Simulation summary

InBi3Te3 in R3m was studied in PBE+D3(BJ), where its lattice constant a equals 4.310 Å, its lattice constant c equals 41.94 Å, its density equals 8.302 g/cm³, its mean distance to the nearest neighbour equals 3.097 Å, its shortest distance from In to its first shell of neighbours equals 3.010 Å and its longest distance from In to its first shell of neighbours equals 3.221 Å.
Within DFT-PBE, SiC in P3m1 (+1.5% biaxial strain in the (0001) plane) (remark: without LO-TO splitting) is found to have a highest zone-center phonon of 895 cm-1. As measured, unstrained SiC (3C (zinc blende), F-43m) has a highest zone-centre phonon of 797.5 cm⁻¹ (292 K, FTIR reflectance).